Calculated properties

According to DFT-HSE06, KYIn₂Cl₆ in R3 has a formation energy per atom of -1.80 eV atom⁻¹.
According to DFT-PBEsol, CdSiPSb in I212121 has a volume per atom of 25.0 Å³ per atom.
At the DFT (LDA) level, In2CCl2 in P-3m1 shows a calculated energy band gap of 0.00 eV.
According to DFT-PBEsol, C₃Si₁₁ in R3m has a volume per atom of 15.2 Å³ per atom.
According to optB88-vdW, Ti₂SSeTe₂ in Pm has a lowest zone-center optical phonon frequency (negative if imaginary) of 93.17 1/cm.
According to DFT-PBEsol, Y₂ZrO₃ in I4/mmm has an incompressibility of 167 GPa.
According to DFT-r2SCAN, Mg₃Cd₂ZnTe₆ in P4̄m2 has a formation energy per atom of -0.80 eV atom⁻¹.
At the PET-OMat-S (machine-learned potential) level, ZnSe (-3% strain applied along the [001] axis) shows a volume per atom of 23.4 Å³ per atom. Experiment gives unstrained ZnSe (F-43m) a volume of 22.55 Å³/atom (diffraction).
According to DFT-PBEsol, BaSiP₂O₈ in C2/m (-2% strain applied along the [010] axis) has a strain-induced change in total energy of 3.886 meV atom⁻¹ and an axial stress under uniaxial loading (tensile positive) of -5.000 GPa.
At the r2SCAN0 level, In₄As₃Bi in P4̄3m (remark: doubtful: the cell isn't fully relaxed) shows a volume per atom of 30.0 Å³ per atom.
According to DFT-PBEsol, FrCs₅H₂F₄ in C2/m has a static relative permittivity of 10.1.
At the r2SCAN+rVV10+SOC level, Pd₅GeSi₄ in P4/mmm (remark: doubtful: it includes the strain energy of another functional's geometry) shows a formation energy per atom of -0.22 eV atom⁻¹.